First-principles data

Calculations on γ-copper monochloride with PET-OMAD-S+D3(BJ) (machine-learned potential) yield a shear modulus (Hill average) of 6.96 GPa, a Young's modulus (Hill average) of 20.20 GPa, an elastic constant C11 of 74.72 GPa, an elastic constant C12 of 67.49 GPa, an elastic constant C44 of 10.76 GPa and a Poisson's ratio (Hill average) of 0.452. When CuCl (F-43m) is measured, the shear modulus is 8.9 GPa, the Young's modulus is 24.8 GPa, the C11 is 45.4 GPa (single crystal, 300 K), the C12 is 36.3 GPa (cubic, single crystal, 298 K), the C44 is 13.6 GPa (single crystal, 300 K) and the Poisson's ratio is 0.396 (zincblende, Hill average from single-crystal stiffnesses, ultrasonic pulse). Calculations on Sb incorporated on the Sn sublattice (Sb(Sn)) (site 3 of 3) in trigonal Sn3S2Se4 (space group P3m1) (1 in 12) with PET-OMat-S+D3(BJ) (machine-learned potential) yield a substitution energy of 0.68 eV. With HSE06@PBE, we obtain for the (1 1 0) facet of zinc-blende indium monophosphide (22.8 Å film) a computed band gap of 1.59 eV. As measured, bulk InP (zinc-blende, F-43m) has a band gap of 1.29 eV. With PBE+U, we obtain for FeTaO4 (space group Cmcm) a largest spin moment on one atom of 4.242 μB. As measured, FeTaO4 (P42/mnm) has an ordered moment of 2.96 μB (for Fe, 77 K). Calculations on orthorhombic Al2In2AsSb3 (space group Amm2) with DFT (r2SCAN) yield a transverse speed of sound in a polycrystal of 2.402 km/s and an elastic Debye temperature of 254.9 K. With PET-OMAD-S (machine-learned potential), we obtain for monoclinic In3Ga3P3SbAs2 (space group Cm) a volume of 24.9 Å³/atom. Calculations on Fe substituting for Nb in NbSSe (space group P-3m1) (1 in 8) with DFT (LDA) (remark: doubtful) yield a density of states within about 0.4 eV of the Fermi level of 0.491 states/eV per atom. Calculations on rhombohedral magnesium indium selenide (space group R-3m) with vdW-DF-cx yield a computed smallest direct gap of 0.276 eV. Calculations on a neutral Al-on-Se antisite (Al(Se)) in hexagonal Al2SeS (space group P-6m2) (32-atom cell) with r²SCAN+D3(BJ) yield a largest spin moment on one atom of 0.066 μB. With MACE-MPA-0 (machine-learned potential), we obtain for a neutral Nb vacancy in NbP (space group I41md) (36-atom cell, P-rich) a formation energy of 1.05 eV. Calculations on In incorporated on the Si sublattice (In(Si)) (site 5 of 5) in tetragonal PbGeSi14 (space group P-42m) (1 in 28) with PET-OMat-S (machine-learned potential) yield a substitution energy of 0.84 eV. With DFT (r2SCAN), we obtain for the (0 0 1) facet of tetragonal PdAu2 (space group I4/mmm) (6.0 Å film) a work function of 5.18 eV. With revPBE, we obtain for the (111) surface of CoCu3 (space group Pm-3m) (4.1 Å film) a work function of 4.02 eV. Calculations on the (11-20) facet of trigonal SrCdZnAs2 (space group P3m1) (8.6 Å film) with DFT (PBEsol) yield a mean distance to the nearest neighbour of 2.644 Å, a distance between the film's outermost nuclei of 6.946 Å and a shortest distance between two atoms of 2.494 Å. Calculations on Te substituting for As in Ba2Mn3As2O2 (space group I-4m2) (1 in 8) with hybrid DFT (HSE06) yield a net spin moment of the cell of 19.37 μB and a largest spin moment on one atom of 3.958 μB. With DFT (PBE), we obtain for As on a lattice site (As(C)) in a sheet of carbon (1 in 32) (remark: doubtful) an ionization potential of 4.28 eV. Calculations on anti-NiAs-type niobium(III) nitride with r²SCAN+rVV10 (remark: doubtful: it includes the strain energy of another functional's geometry) yield a formation energy of -1.25 eV/atom. As measured, NbN (phase not stated) has a formation enthalpy of -235.1 kJ/mol, or -1.218 eV/atom (298 K). Calculations on the (1 1 1) facet of fcc gold (14.5 Å film) with EAM (force field) yield a surface energy of 0.79 J/m2. Measurements on Au (Fm-3m) find a mean surface energy of 1.37 J/m² (measurement temperature uncertain). Calculations on a neutral vacancy on the Cl sublattice (V(Cl)) (2-fold site) in triclinic hafnium(IV) chloride (space group P-1) (30-atom cell) with DFT (LDA) yield a net spin moment of the cell of 1 μB and a largest spin moment on one atom of 0.450 μB. With DFT (PBE), we obtain for TiMoN2 (space group P-3m1) (remark: doubtful) a density of states within about 0.2 eV of the Fermi level of 0.262 states/eV per atom. Calculations on the (0 1 0) facet of orthorhombic Sc4InN5 (space group Immm) (4.5 Å film) with DFT (PBEsol) yield an ionization potential of 3.90 eV. Calculations on F incorporated on the O sublattice (F(O)) in beta-cristobalite silicon(IV) oxide (space group I-42d) (1 in 16) with HSE06@PBE yield a computed widest gap near the Fermi level of 5.695 eV, a computed gap between filled and empty levels of 0.895 eV, a net spin moment of the cell of 1 μB and a largest spin moment on one atom of 0.160 μB. In the lab, undoped SiO2 (quartz, P3121) shows a band gap of 9.0 eV (approximate). Calculations on orthorhombic SrPbHfTiO6 (space group Pmmm) with DFT (PBE) yield a formation energy of -2.84 eV/atom. With DFT (LDA), we obtain for the (0 0 1) facet of orthorhombic Ta2NbC3 (space group Immm) (19.0 Å film) a work function of 4.50 eV.